Simulation summary

lanthanum lutetium oxide (space group P3m1) by DFT-PBEsol => volume per atom 14 Å^3/atom
Ni3CoHf2Si4 (space group C222), [100] axis strained uniaxially by -1% by DFT-PBEsol => maximum distance from Co to its first-shell neighbors 2.230 angstrom, strain averaged over the two transverse directions 0.280 %
half-Heusler PdMnSb (space group F-43m), collinear AFM, moments changing sign from one (111) plane to the next by SCAN (remark: doubtful: it includes the strain energy of another functional's geometry) => energy relative to the FM-initialized state 148.2 meV per Mn atom
cubic lanthanum aluminium oxide, -2% isotropic strain within the (111) plane by PET-OMat-S (machine-learned potential) => volume per atom 11 Å^3/atom; vs lab value: unstrained LaAlO3 (Pm-3m): volume = 11.11 Å³/atom (diffraction)
HfSnO4 (space group Cmmm), +0.5% uniaxial strain along [001] by DFT-PBE => maximum distance from Hf to its first-shell neighbors 2.100 angstrom, strain averaged over the two transverse directions -0.163 %
Hf3GeO8 (space group Cmmm) by DFT-PBE (remark: doubtful: it includes the strain energy of another functional's geometry) => formation energy -2.8 eV/atom
ordered InAs0.75P0.25 (space group P-43m), +2.4% isotropic strain within the (001) plane by PET-OMat-S (machine-learned potential) => strain energy Es 7.313 meV atom⁻¹, mean in-plane stress (negative in compression) 1.664 GPa
Ge2Sc2STe4 (space group Cm) by SevenNet-l3i5 (machine-learned potential) => lowest zone-center optical phonon frequency (negative if imaginary) -143.2 cm⁻¹